DFT-PBE gives tetragonal RbKNb2O6 [P4mm, No. 99] (SL with (m, n) = (1, 1)) (remark: doubtful) an electron effective mass of 0.50 m₀.
DFT-PBE predicts that monoclinic InAlPAs [Pm, No. 6] has an electron effective mass of 0.08 m₀.
PBE+D3(BJ) predicts that tetragonal ZnCdSeTe [P-4m2, No. 115] (SL with (m, n) = (2, 2)) has an electron effective mass of 0.06 m₀.
PW91 gives Ga3AlP2SbAs [Pm] (2 + 2 superlattice) an electron effective mass of 0.10 m₀.
DFT-PBE predicts that rhombohedral AgTaO3 [R-3c, No. 167] has an electron effective mass of 0.48 m₀.
revPBE gives BaSrTi2O6 [Pmma] (2 + 2 superlattice) an electron effective mass of 0.57 m₀.
DFT (LDA) gives hexagonal HCdOCl [P6_3mc, No. 186] an electron effective mass of 0.29 m₀.
DFT-PBE predicts that tetragonal GaAlP2 [P-4m2, No. 115] (remark: doubtful) has an electron effective mass of 0.48 m₀.
DFT-PBEsol predicts that rhombohedral BaSrZnMoO6 [R-3m, No. 166] (SL with (m, n) = (2, 2)) has an electron effective mass of 1.47 m₀.
PBE+D3 gives InBPSb [P3m1] an electron effective mass of 0.27 m₀.
RPBE gives RbNaH2O2 [Pm] an electron effective mass of 0.55 m₀.
WC predicts that Mg2RbAgF6 [P4/mmm] (2 + 2 superlattice) has an electron effective mass of 0.74 m₀.
DFT-PBE predicts that hexagonal BiScO3 [P6_3/mmc, No. 194] has an electron effective mass of 0.32 m₀.
DFT (LDA) gives rhombohedral MoSTe [R3m, No. 160] an electron effective mass of 0.47 m₀.
r2SCAN+D3(BJ) gives tetragonal Sr2SeS [P4/mmm, No. 123] (SL with (m, n) = (1, 1)) (remark: doubtful) an electron effective mass of 0.40 m₀.
DFT-PBEsol gives triclinic In2MgZnSi2N6 [P1, No. 1] (SL with (m, n) = (2, 2)) an electron effective mass of 0.25 m₀.
DFT-PBE predicts that La2ScAlO6 [P4/mmm] (1 + 1 superlattice) has an electron effective mass of 0.66 m₀.
DFT-PBEsol predicts that orthorhombic HfZrSn2O8 [C222, No. 21] has an electron effective mass of 0.46 m₀.
DFT-PBEsol predicts that 2H-CuScO2 [P6_3/mmc, No. 194] has an electron effective mass of 1.02 m₀.
PBEsol+U gives BaSrTiSnO6 [P4mm] (1 + 1 superlattice) (remark: doubtful) an electron effective mass of 0.43 m₀.
DFT-PBE predicts that wurtzite MgO has an electron effective mass of 0.34 m₀.
PBE+D3(BJ) predicts that hexagonal NaLiSe2 [P6_3/mmc, No. 194] has an electron effective mass of 0.29 m₀.
PBE+D3(BJ) predicts that 2H-WSe2 has an electron effective mass of 0.45 m₀.
MS2 predicts that rhombohedral Mg4S2TeSe [R3m, No. 160] (SL with (m, n) = (1, 1)) has an electron effective mass of 0.26 m₀.
DFT-PBEsol gives ScInN2 [P3m1] (2 + 2 superlattice) an electron effective mass of 0.20 m₀.
GLLB-SC gives alpha-GaN an electron effective mass of 0.18 m₀. In experiments on it, the electron mass is 0.22 m_e (300 K, experimental literature value).
DFT-PBEsol predicts that cubic SiO2 [Fd-3m, No. 227] has an electron effective mass of 0.59 m₀. Measurements on SiO2 (amorphous) find an electron mass of 0.5 m_e (film, tunnelling effective mass, thermally grown thin oxide, Fowler-Nordheim tunnelling).
DFT-PBEsol gives orthorhombic PbBrCl [Cmmm, No. 65] (SL with (m, n) = (1, 1)) an electron effective mass of 0.31 m₀.
DFT-PBEsol predicts that monoclinic Sn2Pb2S2SeTe [Pm, No. 6] (SL with (m, n) = (2, 2)) (remark: doubtful: the gap is so narrow that the bands may be inverted) has an electron effective mass of 0.47 m₀.
DFT-PBEsol predicts that AlBNP [P3m1] has an electron effective mass of 0.42 m₀.
GLLB-SC predicts that trigonal W2S3Se [P3m1, No. 156] has an electron effective mass of 0.51 m₀.
DFT-PBEsol gives orthorhombic Cd2ZnSeSTe [Pmm2, No. 25] (SL with (m, n) = (1, 1)) an electron effective mass of 0.06 m₀.